We ran r2SCAN+rVV10 on Hf$_{2}$TeBr$_{6}$ (C2/m) and found that its energy of formation is -1.44 eV/atom. We ran r2SCAN meta-GGA on BaCrRuH$_{6}$ (C2/c) and found that its density is 4.09 g/cm³, its energy above competing phases is 64 meV/atom and its cohesive energy is 3.16 eV/atom. When Ti$_{5}$Sn$_{2}$S$_{12}$ (C2/m) is calculated with r2SCAN meta-GGA, the energy of formation is -1.26 eV/atom. We ran the Hubbard-I limit (on PBEsol, with multiplets scaled to measurement) on SmBiPo (P4/nmm) and found that its height of the empty 4f level above the Fermi level is 0.82 eV and its valence of the lanthanide in the Hubbard-I limit is 3.